Computed values

YAlPAs (Pmm2) by GGA-PBEsol => harmonic mean of the directional hole effective masses 0.776 m_e
fcc iridium by vdW-DF-C09 => mean atomic volume 14.2 Å^3/atom [expt.: volume 14.15 Å³/atom (diffraction)]